crystal & space group & system & measured & theory & remark & volume [Å³ per atom] \\
\hline
Ba2SrWO6 & Fm-3m & - & - & r2SCAN & - & 16 \\
Ba2OsH6 & Fm-3m & - & - & PET-OMat-S+D3(BJ) (machine-learned potential) & - & 14 \\
Ag1 Al1 Co2 & P3m1 & - & - & r2SCAN & - & 13 \\
As1 Ge2 P1 Ru4 Y2 & Amm2 & - & - & PBEsol & doubtful: it relaxed to a cell whose proportions differ from the given one's by over 8% & 17 \\
Br1 H1 I1 La1 & P6$_3$mc & - & - & r2SCAN+rVV10 & - & 28 \\
In3Sb2 & P-3m1 & - & - & r2SCAN & - & 31 \\
MgTi2O5 & Cmcm & - & volume = 11.37 Å³/atom (diffraction) & PBEsol & - & 13 \\
Hf1 S6 Sn2 & R$\bar{3}$ & 2 GPa & - & optB88-vdW & - & 22 \\
Si2 Ta1 Ti1 & Amm2 & - & - & r2SCAN & - & 15 \\
Ti2O & Pnnm & - & - & r2SCAN & - & 12 \\
Hf3S2Se2Te2 & P3m1 & - & - & vdW-DF3-opt1 & - & 25 \\
In3 Pd1 Zn4 & P4/mmm & - & - & HSE06 & - & 19 \\
As6 Ga5 In3 P2 & R3m & +0.8% isotropic strain within the (0001) plane & - & MACE-MPA-0+D3(BJ) (machine-learned potential) & - & 25 \\
ω-Ti & - & under uniaxial strain of -2.4% in the [1$\bar{1}$00] direction & unstrained Ti (P63/mmc): volume = 17.66 Å³/atom (diffraction) & PBEsol & - & 16 \\
Al3 Ga1 Mo4 Zr4 & Amm2 & +2.4% isotropic strain within the (001) plane & - & mBEEF & - & 18 \\
In1 Mg4 Pd1 & I422 & - & - & rMS-RPBEl & - & 21 \\
Ga4 N1 P3 & P$\bar{4}$m2 & - & - & PBEsol & - & 18 \\
Cr1 Ir1 Se1 & Cmcm & - & - & LDA & - & 17 \\
double perovskite Sr$_2$AlTaO$_6$ & Fm$\bar{3}$m & 2.5 GPa & - & PET-OMAD-S (machine-learned potential) & - & 12 \\
Ba2 Ge1 Se4 & Ama2 & -0.8% isotropic strain within the (001) plane & unstrained Ba2 Ge1 Se4 (P21/m): volume = 30.72 Å³/atom (diffraction) & r2SCAN & - & 33 \\
Ba1 Mg1 Pd2 Zn2 & P$\bar{3}$m1 & +1% isotropic strain within the (11$\bar{2}$0) plane & - & WC & - & 21 \\
Mg3 Nb1 Pt6 Ta2 & Cmmm & - & - & r2SCAN+SOC & - & 16 \\
Ga1 Rh1 Zr4 & I422 & - & - & HSE12s & - & 20 \\
O2 Sr1 & Immm & under uniaxial strain of +1% in the [100] direction & unstrained O2 Sr1 (I4/mmm): volume = 13.76 Å³/atom (diffraction) & HSE06 & - & 15 \\
Ag1 Bi3 O6 & P2/m & - & - & PBEsol & - & 15 \\
K2HfH6 & P-62m & +0.5% biaxial strain in the (0001) plane & - & r2SCAN & - & 13 \\
B19 MoRh & Pmma & under uniaxial strain of +2.4% in the [010] direction & - & r2SCAN & - & 15 \\
MgBeSi2As4 & I-4 & - & - & PET-OMAD-S (machine-learned potential) & - & 21 \\
YRuAl2 & Cmcm & - & - & r2SCAN & - & 19 \\
Hf1 P2 Pd2 & P$\bar{3}$m1 & - & - & SevenNet-0 (machine-learned potential) & - & 17 \\
Ge2Si3C2 & R3m & - & - & r2SCAN+SOC & - & 15 \\
IrMnTe4 & P2/m & - & - & r2SCAN+rVV10 & - & 25 \\